crystal, symmetry, case, theory, remark, result, expt.
YGe2, I4/mmm, -, DFT-r2SCAN, without LO-TO splitting, top optical phonon 299 cm⁻¹, -
Ba8PdPtP2, C2/m, -, DFT-r2SCAN, -, volume 49 Å³ per atom, -
La2Pb2S3OCl2, Pm, -, DFT-HSE06, -, volume 31 Å³ per atom, -
SrCaMg4P2As2, Cm, -, vdW-DF, -, hole mass (harmonic mean over directions) 0.307 m_e; energy of mixing from CaMg2PAs and SrMg2PAs in the P3m1 structure 5.342 meV/atom, -
ordered Mg0.2Zn0.8Te, I-4m2, -, DFT-HSE06, -, theoretical band gap 2.3 eV, -
ordered Sc0.5Ga0.5N, R-3m, uniaxially strained by +0.8% along [11-20], optB86b-vdW, -, "energy relative to the unstrained cell 0.543 meV/atom; uniaxial stress, positive in tension 2.189 GPa", -
AlBP2, P-4m2, -, DFT-PBEsol, -, volume 16 Å³ per atom, -
3R-TaSe2, -, at a pressure of 6 GPa, BEEF-vdW, -, volume 21 Å³ per atom, TaSe2 (P63/mmc) at ambient pressure: volume = 21.58 Å³/atom (diffraction)